DFT results

rocksalt AgCl; GGA-PBE; average volume per atom: 22.4 Å3/atom; vs expt.: volume = 21.33 Å³/atom (diffraction)
Mn₃Fe₃Sn₂ (P4mm); PET-OMat-S (machine-learned potential); average volume per atom: 14.1 Å3/atom